EAM (force field) run on Au (Fm-3m) finished: volume = 17.0 Å³/atom; vs lab value: volume = 16.96 Å³/atom (diffraction)
AM05 run on rhombohedral RuAg (R-3m) finished: volume = 14.7 Å³/atom
DFT-LDA run on rhombohedral scandium aluminate (R32) finished: volume = 9.8 Å³/atom; vs lab value: ScAlO3 (Pnma): volume = 9.30 Å³/atom (293 K, diffraction)
MACE-MPA-0+D3(BJ) (machine-learned potential) run on tetragonal SnMgO2 (P4/nmm) finished: volume = 13.5 Å³/atom
SevenNet-l3i5 (machine-learned potential) run on orthorhombic Ni2InBi (Pmn21) finished: volume = 17.7 Å³/atom
PET-OMat-S (machine-learned potential) run on cubic Ga4Sb3P (P-43m) finished: volume = 27.6 Å³/atom
r2SCAN meta-GGA run on hexagonal Mn3Pt (P63/mmc) finished: volume = 11.6 Å³/atom; vs lab value: Mn3Pt (Pm-3m): volume = 14.08 Å³/atom (diffraction)
SevenNet-0 (machine-learned potential) run on tetragonal Pb3SnSeTe3 (P4/mmm) finished: volume = 33.5 Å³/atom
DFT (PBE) run on hexagonal Ti3Pt3GeSi2 (P-62m) finished: volume = 15.5 Å³/atom
r2SCAN meta-GGA run on monoclinic indium(I) chloride (P21/m) finished: volume = 29.5 Å³/atom; vs lab value: InCl (P213): volume = 29.56 Å³/atom (diffraction)
DFT (PBE) run on orthorhombic HfMgB4 (Immm) finished: volume = 9.8 Å³/atom
CHGNet 0.3.0+D3(BJ) (machine-learned potential) run on Cd4Te3S (P-43m) finished: volume = 32.1 Å³/atom
DFT (PBEsol) run on orthorhombic hafnia (Pbca) finished: volume = 11.4 Å³/atom; vs lab value: volume = 11.04 Å³/atom (diffraction)
PET-OMAD-S+D3(BJ) (machine-learned potential) run on monoclinic Sc5InN6 (C2/m) finished: volume = 11.1 Å³/atom
rigid-ion Morse (force field) run on MgZn2O3 (Cmc21) finished: volume = 11.8 Å³/atom
EAM (force field) run on Mg4AgAu3 (Im-3m) finished: volume = 19.2 Å³/atom
PET-MAD-S 1.6 (machine-learned potential) run on PtPdSi2 (Pmn21) finished: volume = 14.9 Å³/atom
PBE+D3(BJ) run on monoclinic HfPtS4 (P2/m) finished: volume = 19.7 Å³/atom
MACE-MPA-0 (machine-learned potential) run on hexagonal zirconium nitride (P63/mmc) finished: volume = 12.3 Å³/atom; vs lab value: ZrN (Fm-3m): volume = 11.99 Å³/atom (diffraction)
MACE-MPA-0 (machine-learned potential) run on In4SbAs3 (P-43m) finished: volume = 31.3 Å³/atom
DFT (PBE) run on orthorhombic Nb2WMo2 (Fmm2) finished: volume = 16.7 Å³/atom
MACE-MPA-0+D3(BJ) (machine-learned potential) run on monoclinic In4Te3S (Pm) finished: volume = 33.4 Å³/atom
DFT (PBEsol) run on orthorhombic ScTaAl2 (Pmn21) finished: volume = 18.3 Å³/atom
PET-OMat-S (machine-learned potential) run on tetragonal In2GaP2As (I-4m2) finished: volume = 25.5 Å³/atom